Simulation summary

Q: What does DFT-PBEsol give for Ce2NBi (space group P4/nmm) (remark: without LO-TO splitting)?
A: The highest Γ-point phonon frequency is 406 1/cm.

Q: What does hybrid DFT (HSE06) give for Mn5HgS2Te4 (space group P3m1) (fixed Cd5HgS2Te4 cell)?
A: The mean nearest-neighbor separation is 2.685 Å and the mean Mn-site bond distance (CN = 4) is 2.733 Å.

Q: What does DFT-PBEsol give for LuSbO3 (space group R3m)?
A: The volume per atom is 17 A^3/atom.

Task: estimate the hybrid DFT (HSE06) result for hexagonal Ni3In (-2.4% uniaxial deformation along [1-100]) (remark: doubtful: the cell isn't fully relaxed).
Answer: computed Eg 0.0 eV
As measured, unstrained Ni3In (P63/mmc) has a band gap of 0 eV (a metal, no gap).

Q: What does DFT-PBEsol give for CuZn2AlTe4 (space group I-42m)?
A: The elastic stiffness constant C13 is 43.26 GPa, the elastic stiffness constant C33 is 75.13 GPa, the elastic stiffness constant C44 is 33.47 GPa, the νH is 0.299, the aggregate compressional wave velocity VP is 3.961 km s⁻¹ and the S-wave velocity of the polycrystalline material is 2.119 km s⁻¹.

Task: estimate the hybrid DFT (HSE06) result for Al5N2P3 (space group R3m).
Answer: computed minimum vertical band gap 0.636 eV

Task: estimate the PET-MAD-S 1.6 (machine-learned potential) result for RbYIn2I6 (space group R3).
Answer: GH 1.89 GPa, VRH Young's modulus 5.33 GPa, elastic stiffness constant C11 12.92 GPa, elastic stiffness constant C12 11.50 GPa, elastic stiffness constant C13 7.48 GPa and elastic stiffness constant C33 11.10 GPa

Q: What does DFT (LDA) give for BaGeF4 (space group P4/mmm) (remark: doubtful: it includes the strain energy of another functional's geometry)?
A: The enthalpy of formation is -3.1 eV atom⁻¹.

Q: What does DFT-PBEsol give for Rb2K2BeAsP (space group R3m) (-1% uniaxial deformation along [11-20])?
A: The energy difference ΔE with respect to the unstrained lattice is 0.268 meV/atom and the σ_uniaxial (tensile > 0) is -0.252 GPa.

Task: estimate the BLYP result for Ta3Cr (space group P4/mmm).
Answer: computed Eg 0.0 eV

Q: What does HSE06+D3 give for Ca2In2S5 (space group P-3m1) (-0.8% biaxial strain in the (0001) plane)?
A: The computed Eg is 1.8 eV.

Task: estimate the WC result for SnCu (space group R-3m) (remark: doubtful: it includes the strain energy of another functional's geometry).
Answer: energy difference ΔE with respect to the P63/mmc phase 184.5 meV/atom

Task: estimate the CHGNet 0.3.0 (machine-learned potential) result for AlAsO4 (space group P2/c).
Answer: GH 108.9 GPa, VRH Young's modulus 278.4 GPa, νH 0.278, aggregate compressional wave velocity VP 8.409 km s⁻¹, S-wave velocity of the polycrystalline material 4.663 km s⁻¹ and Debye temperature ΘD from the average sound velocity 738.9 K

Task: estimate the BEEF-vdW result for NiIn2S4 (space group C2/m).
Answer: hole effective mass (harmonic mean over directions) 1.245 m0 and maximum site-projected spin moment 1.234 μB

Q: What does MS-PBEl give for fct FePt?
A: The electronic DOS in a window of about ±0.2 eV centered on the Fermi energy is 0.608 states/eV per atom, the mean carrier speed at the Fermi energy is 5.421 10⁵ m/s, the spin polarization near the Fermi level is -44.96 % and the maximum site-projected spin moment is 3.131 μB.
In the lab, it shows an ordered moment of 2.8 μB (for Fe, by neutron diffraction, on a bulk sample).

Task: estimate the DFT-PBEsol result for Zn7Sn3 (space group C2/m).
Answer: ρ 7.253 g cm⁻³, mean nearest-neighbor separation 2.606 Å, unit-cell parameter a 14.11 Å, unit cell dimension b 3.926 Å, length of lattice vector c 7.264 Å and lattice angle β of the conventional cell 112.2 deg

Q: What does Stillinger-Weber (force field) give for HgZn5S4Se2 (space group P3m1)?
A: The volume per atom is 22 A^3/atom.

Task: estimate the SCAN result for CdNi2Si2 (space group I4/mmm).
Answer: electronic DOS in a window of about ±0.2 eV centered on the Fermi energy 0.466 states/eV per atom

Q: What does DFT (r2SCAN) give for Ti2SbP (space group P63/mmc) (fixed Zr2SbP cell) (remark: doubtful)?
A: The phonon-limited in-plane resistivity ρab at 300 K is 72.39 micro-ohm cm, the phonon-limited resistivity along the c axis at 300 K is 62.85 micro-ohm cm, the total EPC strength λ is 0.208 and the electron MFP at 300 K is 5.873 nm.

Q: What does DFT-PBEsol give for YAlGa (space group P-6m2) (fixed YAlSi cell)?
A: The phonon-limited in-plane resistivity ρab at 300 K is 19.79 micro-ohm cm, the phonon-limited resistivity along the c axis at 300 K is 37.44 micro-ohm cm, the total EPC strength λ is 0.437 and the electron MFP at 300 K is 6.186 nm.

Q: What does DFT-PBEsol give for MgZn4Te5 (space group I-4)?
A: The lowest zone-center optical phonon frequency (negative if imaginary) is 57.84 1/cm, the mean high-frequency relative permittivity is 8.225, the static refractive index n(0) averaged over directions is 2.868 and the birefringence (ne − no) is -0.002.

Q: What does hybrid DFT (HSE06) give for Ba2CuIrGe6 (space group Amm2)?
A: The computed Eg is 0.0 eV.

Task: estimate the hybrid DFT (HSE06) result for K2NaAuO (space group P4/mmm).
Answer: computed minimum vertical band gap 1.891 eV

Q: What does DFT (r2SCAN) give for BaBiAsO6 (space group P312) (fixed SrBiAsO6 cell)?
A: The mean nearest-neighbor separation is 1.947 Å and the mean Ba-site bond distance (CN = 6) is 2.589 Å.